CdTe
functional: GGA-PBEsol
Hill shear modulus: 14.10 GPa
Young's modulus (Voigt–Reuss–Hill average): 38.02 GPa
second-order elastic constant C11: 53.13 GPa
second-order elastic constant C12: 35.98 GPa
second-order elastic constant C44: 19.68 GPa
Poisson's ratio from the Hill-averaged bulk and shear moduli: 0.348
expt.: shear modulus = 13.9 GPa (polycrystal), Young's modulus = 37 GPa (zincblende), C11 = 53.3 GPa (zinc blende), C12 = 38.3 GPa (cubic, single crystal, 77 K, ultrasonic or resonance frequency), C44 = 20 GPa (single crystal), Poisson's ratio = 0.41 (zincblende)

Cu3Au-type ZrIr3
functional: PET-OMAD-S (machine-learned potential)
Hill shear modulus: 150.2 GPa
Young's modulus (Voigt–Reuss–Hill average): 378.4 GPa
second-order elastic constant C11: 404.1 GPa
second-order elastic constant C12: 191.8 GPa
second-order elastic constant C44: 189.4 GPa
Poisson's ratio from the Hill-averaged bulk and shear moduli: 0.260

LaPb3Te4 (Pm-3m)
functional: PET-OMAD-S (machine-learned potential)
Hill shear modulus: 14.27 GPa
Young's modulus (Voigt–Reuss–Hill average): 38.77 GPa
highest Gamma-point phonon wavenumber of the calculated cell: 122.5 cm⁻¹
ΔE_mix vs. Fm-3m LaTe and Fm-3m PbTe: 8.498 meV per atom
Poisson's ratio from the Hill-averaged bulk and shear moduli: 0.358

LiGaSi (F-43m)
functional: GGA-PBEsol
Hill shear modulus: 51.13 GPa
Young's modulus (Voigt–Reuss–Hill average): 120.8 GPa
second-order elastic constant C11: 121.5 GPa
second-order elastic constant C12: 34.09 GPa
second-order elastic constant C44: 56.77 GPa
Poisson's ratio from the Hill-averaged bulk and shear moduli: 0.181

ZnInGaSe4 (I-4)
functional: PET-OMAD-S (machine-learned potential)
Hill shear modulus: 21.64 GPa
Young's modulus (Voigt–Reuss–Hill average): 54.41 GPa
second-order elastic constant C11: 56.69 GPa
second-order elastic constant C12: 33.10 GPa
second-order elastic constant C13: 26.18 GPa
second-order elastic constant C33: 53.01 GPa

Li3AgBr4 (Pm-3m)
functional: GGA-PBEsol
Hill shear modulus: 15.49 GPa
Young's modulus (Voigt–Reuss–Hill average): 40.57 GPa
ΔE_mix vs. Fm-3m AgBr and Fm-3m LiBr: 12.97 meV per atom
Poisson's ratio from the Hill-averaged bulk and shear moduli: 0.309
isotropic aggregate V_P: 3.575 km s⁻¹
polycrystalline shear wave velocity: 1.878 km s⁻¹

rock-salt MgS (Fm-3m)
functional: GGA-PBE
Hill shear modulus: 51.94 GPa
Young's modulus (Voigt–Reuss–Hill average): 126.3 GPa
second-order elastic constant C11: 139.4 GPa
second-order elastic constant C12: 41.42 GPa
second-order elastic constant C44: 54.00 GPa
highest Gamma-point phonon wavenumber of the calculated cell: 293.5 cm⁻¹

rock-salt LiBr, at 15 gigapascals
functional: GGA-PBE
Hill shear modulus: 43.02 GPa
Young's modulus (Voigt–Reuss–Hill average): 109.9 GPa
second-order elastic constant C11: 161.0 GPa
second-order elastic constant C12: 43.10 GPa
second-order elastic constant C44: 34.76 GPa
expt.: LiBr (Fm-3m) at ambient pressure: C11 = 39.4 GPa (single crystal, 298 K), C12 = 18.8 GPa (single crystal, 298 K); LiBr (NaCl structure, Fm-3m) at ambient pressure: Young's modulus = 37.67 GPa (polycrystal, 298 K, Voigt-Reuss-Hill average of single-crystal constants, from single-crystal elastic constants), C44 = 19.3 GPa (single crystal, 298 K, adiabatic, ultrasonic); LiBr (rock salt, Fm-3m) at ambient pressure: shear modulus = 15.06 GPa (295 K, Hill average of single-crystal elastic constants, ultrasonic pulse)

B1 RbF
functional: GGA-PBE
Hill shear modulus: 13.25 GPa
Young's modulus (Voigt–Reuss–Hill average): 33.77 GPa
second-order elastic constant C11: 49.83 GPa
second-order elastic constant C12: 12.52 GPa
second-order elastic constant C44: 10.50 GPa
highest Gamma-point phonon wavenumber of the calculated cell: 162.5 cm⁻¹
expt.: shear modulus = 12.7 GPa, Young's modulus = 33.35 GPa (NaCl structure, polycrystal, 298 K, Voigt-Reuss-Hill average of single-crystal constants, from single-crystal elastic constants), C11 = 57 GPa (rock salt, single crystal), C12 = 12.5 GPa (rock salt, single crystal), C44 = 9.1 GPa (rock salt, single crystal)

MgTe (F-43m)
functional: GGA-PBEsol
Hill shear modulus: 11.66 GPa
Young's modulus (Voigt–Reuss–Hill average): 31.62 GPa
second-order elastic constant C11: 45.85 GPa
second-order elastic constant C12: 31.80 GPa
second-order elastic constant C44: 16.38 GPa
highest Gamma-point phonon wavenumber of the calculated cell: 281.4 cm⁻¹

InAs
functional: GGA-PBEsol
Hill shear modulus: 25.85 GPa
Young's modulus (Voigt–Reuss–Hill average): 67.20 GPa
second-order elastic constant C11: 78.52 GPa
second-order elastic constant C12: 44.53 GPa
second-order elastic constant C44: 34.25 GPa
Poisson's ratio from the Hill-averaged bulk and shear moduli: 0.299
expt.: shear modulus = 28 GPa, Young's modulus = 76 GPa (polycrystal), C11 = 83.3 GPa, C12 = 45.3 GPa, C44 = 39.6 GPa (cubic ZnS structure), Poisson's ratio = 0.3

GaBAsSb (R3m)
functional: MACE-MPA-0 (machine-learned potential)
Hill shear modulus: 36.16 GPa
Young's modulus (Voigt–Reuss–Hill average): 92.92 GPa
second-order elastic constant C11: 127.8 GPa
second-order elastic constant C12: 50.01 GPa
second-order elastic constant C13: 39.67 GPa
second-order elastic constant C33: 133.5 GPa

γ-CuBr (F-43m), at 1.5 gigapascals
functional: GGA-PBEsol
Hill shear modulus: 11.80 GPa
Young's modulus (Voigt–Reuss–Hill average): 33.30 GPa
second-order elastic constant C11: 71.19 GPa
second-order elastic constant C12: 58.48 GPa
second-order elastic constant C44: 17.84 GPa
expt.: CuBr (F-43m) at ambient pressure: C11 = 43.5 GPa, C12 = 34.9 GPa, C44 = 14.7 GPa

ordered Sc0.5In0.5N (P3m1)
functional: GGA-PBE
Hill shear modulus: 48.11 GPa
Young's modulus (Voigt–Reuss–Hill average): 128.4 GPa
second-order elastic constant C11: 212.1 GPa
second-order elastic constant C12: 110.1 GPa
second-order elastic constant C13: 94.11 GPa

CaGaSiH (P3m1)
functional: GGA-PBEsol
Hill shear modulus: 45.35 GPa
Young's modulus (Voigt–Reuss–Hill average): 108.4 GPa
second-order elastic constant C11: 164.0 GPa
second-order elastic constant C12: 45.71 GPa
second-order elastic constant C13: 24.13 GPa
second-order elastic constant C33: 69.61 GPa

cubic BaF2 (Fm-3m), at 8 GPa
functional: GGA-PBEsol
Hill shear modulus: 25.89 GPa
Young's modulus (Voigt–Reuss–Hill average): 71.45 GPa
second-order elastic constant C11: 129.8 GPa
second-order elastic constant C12: 83.57 GPa
second-order elastic constant C44: 27.92 GPa
expt.: BaF2 (Fm-3m) at ambient pressure: Young's modulus = 66.03 GPa (surface modulus of uncoated optical substrate), C11 = 90.7 GPa (293 K), C44 = 25 GPa; BaF2 (fluorite, Fm-3m) at ambient pressure: shear modulus = 25.1 GPa, C12 = 40.3 GPa (single crystal)

NbSiC2 (P3m1)
functional: MACE-MPA-0 (machine-learned potential)
Hill shear modulus: 46.44 GPa
Young's modulus (Voigt–Reuss–Hill average): 125.1 GPa
second-order elastic constant C11: 237.6 GPa
second-order elastic constant C12: 103.3 GPa
second-order elastic constant C13: 112.0 GPa
second-order elastic constant C33: 141.5 GPa

diamond-cubic Ge (Fd-3m), at 0.5 GPa
functional: GGA-PBEsol
Hill shear modulus: 48.76 GPa
Young's modulus (Voigt–Reuss–Hill average): 118.8 GPa
second-order elastic constant C11: 118.0 GPa
second-order elastic constant C12: 46.48 GPa
second-order elastic constant C44: 60.04 GPa
Poisson's ratio from the Hill-averaged bulk and shear moduli: 0.218
expt.: Ge (Fd-3m) at ambient pressure: shear modulus = 55.3 GPa, C11 = 128.53 GPa (single crystal, 293 K, high purity), C44 = 67.1 GPa (single crystal, 298 K); Ge (cubic, Fd-3m) at ambient pressure: Young's modulus = 130.3 GPa (298 K); Ge (diamond cubic, Fd-3m) at ambient pressure: Poisson's ratio = 0.278 (125 to 375 K); Ge (diamond, Fd-3m) at ambient pressure: C12 = 48 GPa

PbGe (F-43m)
functional: PET-OMAD-S (machine-learned potential)
Hill shear modulus: 10.57 GPa
Young's modulus (Voigt–Reuss–Hill average): 29.09 GPa
second-order elastic constant C11: 45.69 GPa
second-order elastic constant C12: 35.67 GPa
second-order elastic constant C44: 17.34 GPa
Poisson's ratio from the Hill-averaged bulk and shear moduli: 0.376

2H delafossite CuInO2
functional: GGA-PBEsol
Hill shear modulus: 36.53 GPa
Young's modulus (Voigt–Reuss–Hill average): 100.5 GPa
second-order elastic constant C11: 179.1 GPa
second-order elastic constant C12: 78.14 GPa
second-order elastic constant C13: 108.3 GPa

argutite (GeO2), +4.5% (100) biaxial strain
functional: GGA-PBEsol
Hill shear modulus: 119.0 GPa
Young's modulus (Voigt–Reuss–Hill average): 294.2 GPa
strain energy: 44.62 meV per atom
average of the two in-plane principal stresses (tension taken as positive): 16.48 GPa
Poisson's ratio from the Hill-averaged bulk and shear moduli: 0.236
expt.: unstrained GeO2 (rutile structure, P42/mnm): shear modulus = 150.8 GPa (298 K, isotropic average); unstrained GeO2 (tetragonal, P42/mnm): Young's modulus = 378 GPa (isotropic average), Poisson's ratio = 0.26 (isotropic average)

alpha-GeTe
functional: GGA-PBEsol
Hill shear modulus: 33.22 GPa
Young's modulus (Voigt–Reuss–Hill average): 79.62 GPa
second-order elastic constant C11: 106.0 GPa
second-order elastic constant C12: 19.17 GPa
second-order elastic constant C13: 25.79 GPa
expt.: shear modulus = 23.4 GPa (ultrasonic pulse-echo time of flight), Young's modulus = 50.9 GPa (resonant ultrasound spectroscopy at room temperature)

sphalerite (ZnS)
functional: LDA
Hill shear modulus: 37.84 GPa
Young's modulus (Voigt–Reuss–Hill average): 99.18 GPa
second-order elastic constant C11: 117.8 GPa
second-order elastic constant C12: 71.83 GPa
second-order elastic constant C44: 52.88 GPa
Poisson's ratio from the Hill-averaged bulk and shear moduli: 0.310
expt.: shear modulus = 33 GPa (cubic, polycrystal, 293 K), Young's modulus = 75 GPa (zincblende), C11 = 104 GPa (cubic, single crystal), C12 = 64.8 GPa (cubic (-43m), single crystal), C44 = 45 GPa (zincblende, 298 K), Poisson's ratio = 0.29 (sphalerite, CVD material)

Cu3AlGa2O6 (C2/m)
functional: PET-OMAD-S (machine-learned potential)
Hill shear modulus: 61.10 GPa
Young's modulus (Voigt–Reuss–Hill average): 163.4 GPa
highest Gamma-point phonon wavenumber of the calculated cell: 712.1 cm⁻¹
ΔE_mix vs. R-3m CuGaO2 and R-3m CuAlO2: 4.359 meV per atom
Poisson's ratio from the Hill-averaged bulk and shear moduli: 0.337
isotropic aggregate V_P: 6.481 km s⁻¹

SrZn2As2 (P-3m1), in the SrZn2Sb2 lattice
functional: GGA-PBEsol
Hill shear modulus: 21.77 GPa
Young's modulus (Voigt–Reuss–Hill average): 49.12 GPa
second-order elastic constant C11: 53.10 GPa
second-order elastic constant C12: 3.37 GPa
second-order elastic constant C13: 7.16 GPa
second-order elastic constant C33: 57.00 GPa

ordered Ge0.125Si0.875 (P3m1)
functional: GGA-PBEsol
Hill shear modulus: 59.45 GPa
Young's modulus (Voigt–Reuss–Hill average): 146.4 GPa
second-order elastic constant C11: 180.3 GPa
second-order elastic constant C12: 52.81 GPa
second-order elastic constant C13: 35.97 GPa

half-Heusler TiCoAs
functional: GGA-PBEsol
Hill shear modulus: 97.25 GPa
Young's modulus (Voigt–Reuss–Hill average): 247.4 GPa
second-order elastic constant C11: 303.7 GPa
second-order elastic constant C12: 119.3 GPa
second-order elastic constant C44: 100.8 GPa

B2NP (P3m1), under +5.4% shear between [11-20] and [1-100]
functional: GGA-PBEsol
Hill shear modulus: 175.1 GPa
Young's modulus (Voigt–Reuss–Hill average): 411.7 GPa
strain energy: 14.49 meV per atom
shearing stress (τ): 9.611 GPa
Poisson's ratio from the Hill-averaged bulk and shear moduli: 0.176
isotropic aggregate V_P: 11.82 km s⁻¹

MgAuSn (P63mc)
functional: SevenNet-0 (machine-learned potential)
Hill shear modulus: 8.08 GPa
Young's modulus (Voigt–Reuss–Hill average): 23.11 GPa
second-order elastic constant C11: 71.09 GPa
second-order elastic constant C12: 63.54 GPa
second-order elastic constant C13: 44.29 GPa
second-order elastic constant C33: 60.96 GPa

CoB (Pnma)
functional: GGA-PBEsol
Hill shear modulus: 163.7 GPa
Young's modulus (Voigt–Reuss–Hill average): 421.8 GPa
Poisson's ratio from the Hill-averaged bulk and shear moduli: 0.288
isotropic aggregate V_P: 8.451 km s⁻¹
polycrystalline shear wave velocity: 4.610 km s⁻¹
θ_D from the mean sound velocity: 781.5 K
expt.: Debye temperature = 696 K (calorimetric, low-temperature specific heat)

MgZn2SSe2 (I-4m2)
functional: PET-OMat-S (machine-learned potential)
Hill shear modulus: 23.51 GPa
Young's modulus (Voigt–Reuss–Hill average): 61.77 GPa
second-order elastic constant C11: 94.67 GPa
second-order elastic constant C12: 25.07 GPa
second-order elastic constant C13: 45.14 GPa
second-order elastic constant C33: 77.88 GPa

chalcopyrite AgGaSe2
functional: PET-OMAD-S (machine-learned potential)
Hill shear modulus: 15.43 GPa
Young's modulus (Voigt–Reuss–Hill average): 42.44 GPa
second-order elastic constant C11: 73.38 GPa
second-order elastic constant C12: 52.82 GPa
second-order elastic constant C13: 48.86 GPa
second-order elastic constant C33: 65.52 GPa
expt.: C11 = 80.1 GPa (inelastic neutron scattering), C12 = 51.6 GPa (inelastic neutron scattering), C13 = 52.6 GPa (inelastic neutron scattering), C33 = 70.7 GPa (inelastic neutron scattering)